Task: estimate the EAM (force field) result for Ta2W5 (R-3m).
Answer: Voigt–Reuss–Hill shear modulus 126.5 GPa, Young's modulus (Voigt–Reuss–Hill average) 328.1 GPa, C11 446.9 GPa, C12 188.4 GPa, C13 177.7 GPa and C33 443.8 GPa

Q: What does SevenNet-l3i5 (machine-learned potential) give for Cd4FeOTe2Se2 (C2)?
A: The Voigt–Reuss–Hill shear modulus is 11.06 GPa, the Young's modulus (Voigt–Reuss–Hill average) is 30.51 GPa, the maximum zone-centre vibrational frequency of the computational cell is 328.5 cm-1, the formation energy referenced to the I-4 phases of Cd4FeOSe4 and Cd4FeOTe4 is 4.291 meV atom⁻¹, the Poisson's ratio νH in the Hill approximation is 0.379 and the longitudinal wave velocity of the polycrystalline aggregate is 3.165 km s⁻¹.

Task: estimate the MACE-MPA-0 (machine-learned potential) result for In4AlP3Sb2 (Imm2).
Answer: Voigt–Reuss–Hill shear modulus 23.89 GPa, Young's modulus (Voigt–Reuss–Hill average) 62.89 GPa, maximum zone-centre vibrational frequency of the computational cell 341.2 cm-1, Poisson's ratio νH in the Hill approximation 0.316, Vickers hardness predicted by an empirical model 3.607 GPa and longitudinal wave velocity of the polycrystalline aggregate 4.314 km s⁻¹

Task: estimate the r2SCAN result for Ni2SiO4 (Fd-3m).
Answer: Voigt–Reuss–Hill shear modulus 107.4 GPa, Young's modulus (Voigt–Reuss–Hill average) 278.4 GPa, C11 378.4 GPa, C12 152.5 GPa, C44 103.8 GPa and maximum spin magnetic moment on a single atom 1.664 μB
In experiments on it, the shear modulus is 106 GPa (spinel, single crystal, 298 K), the C11 is 366 GPa (spinel, single crystal, 298 K), the C12 is 155 GPa (single crystal, 293 K, Brillouin spectroscopy) and the C44 is 106 GPa (single crystal, 293 K, Brillouin spectroscopy). In experiments on Ni2SiO4 (Pnma), the ordered moment is 2.03 μB (for Ni, 2 K, neutron powder diffraction).

Task: estimate the MACE-MPA-0 (machine-learned potential) result for Ag12SnGeS2O16 (I-4m2).
Answer: Voigt–Reuss–Hill shear modulus 19.33 GPa, Young's modulus (Voigt–Reuss–Hill average) 52.23 GPa, maximum zone-centre vibrational frequency of the computational cell 964.2 cm-1, formation energy referenced to the I41/amd phases of Ag6GeSO8 and Ag6SnSO8 0.547 meV atom⁻¹, Poisson's ratio νH in the Hill approximation 0.351 and longitudinal wave velocity of the polycrystalline aggregate 3.670 km s⁻¹

Task: estimate the r2SCAN result for TiSi3O8 (Immm).
Answer: Voigt–Reuss–Hill shear modulus 181.3 GPa, Young's modulus (Voigt–Reuss–Hill average) 449.1 GPa, formation energy referenced to the P42/mnm phases of TiO2 and SiO2 76.09 meV atom⁻¹, Poisson's ratio νH in the Hill approximation 0.238, longitudinal wave velocity of the polycrystalline aggregate 11.14 km s⁻¹ and polycrystalline shear wave velocity 6.530 km s⁻¹

Task: estimate the rev-vdW-DF2 result for Cs3K2LiBi2 (R-3m).
Answer: Voigt–Reuss–Hill shear modulus 6.18 GPa, Young's modulus (Voigt–Reuss–Hill average) 15.59 GPa, C11 23.46 GPa, C12 7.29 GPa, C13 2.27 GPa and C33 27.00 GPa

Q: What does MACE-MPA-0 (machine-learned potential) give for Co3Si7 (Im-3m)?
A: The Voigt–Reuss–Hill shear modulus is 84.35 GPa, the Young's modulus (Voigt–Reuss–Hill average) is 216.2 GPa, the C11 is 288.9 GPa, the C12 is 103.0 GPa, the C44 is 79.05 GPa and the Poisson's ratio νH in the Hill approximation is 0.281.